## zinc telluride (space group No. 216)
DFT (LDA) results
cell volume per atom: 27.1 Å^3/atom
measured: volume = 28.08 Å³/atom (diffraction)

## BiAg (space group No. 225)
MACE-MPA-0 (machine-learned potential) results
cell volume per atom: 26.6 Å^3/atom

## TiHfSr₂O₆ (space group No. 127)
rSCAN results
remark: doubtful: it includes the strain energy of another functional's geometry
E_form: -3.61 eV per atom

## A15 AlV₃, in the ferromagnetic phase
DFT-PBE results
lattice parameter along the a axis: 4.815 Å
density ρ: 5.348 g/cm^3
average nearest-neighbor distance: 2.479 Å
measured: AlV3 (Pm-3n): a = 4.83 Å (X-ray powder diffraction)